Calculated properties

With DFT-r2SCAN, we obtain for Mn$_4$S$_3$Se in Imm2 a volume of 17.7 Å³/atom.
With r2SCAN+U, we obtain for FePO$_4$·H$_2$O in C2/c a volume of 9.8 Å³/atom.
Calculations on rhombohedral RbAsS₂ in R3̄m, rhombohedral with DFT-r2SCAN yield a volume of 24.4 Å³/atom.
Calculations on GeOsW in Pnma with DFT-r2SCAN yield a volume of 14.9 Å³/atom.
With optB88-vdW, we obtain for BaBr$_6$CaSr in P312 a volume of 37.8 Å³/atom.
With r2SCAN+rVV10, we obtain for IPSr$_2$ in R$\bar{3}$m a volume of 34.1 Å³/atom.
With DFT-PBE, we obtain for BaP2N4 in P6322 a volume of 13.5 Å³/atom.
With DFT-PBE, we obtain for ilmenite LiNbO$_3$ a volume of 11.5 Å³/atom. Experiment gives LiNbO3 (R-3) a volume of 11.26 Å³/atom (diffraction).
Calculations on LuO$_3$Sc in Pnma with DFT-HSE06 yield a volume of 11.9 Å³/atom.
Calculations on O$_4$RaSrZr in C2/m with DFT-r2SCAN yield a volume of 16.7 Å³/atom.
Calculations on GaSb$_2$V$_5$ in I4/mcm with DFT-r2SCAN yield a volume of 16.3 Å³/atom.
Calculations on Mn$_3$NOs in Pm$\bar{3}$m with DFT-r2SCAN yield a volume of 11.9 Å³/atom.
Calculations on AlC$_2$NaO$_6$ in R$\bar{3}$ with DFT-HSE06 yield a volume of 9.9 Å³/atom.
Calculations on BrTl in I4$_1$md with rev-vdW-DF2 yield a volume of 35.9 Å³/atom. As measured, BrTl (Pm-3m) has a volume of 31.52 Å³/atom (diffraction).
Calculations on Eu$_2$O$_4$V in I4/mmm with r2SCAN+rVV10 yield a volume of 12.7 Å³/atom. When it is measured, the volume is 13.22 Å³/atom (diffraction).
Calculations on MoSiTc$_2$ in P4/mmm with DFT-r2SCAN yield a volume of 13.9 Å³/atom.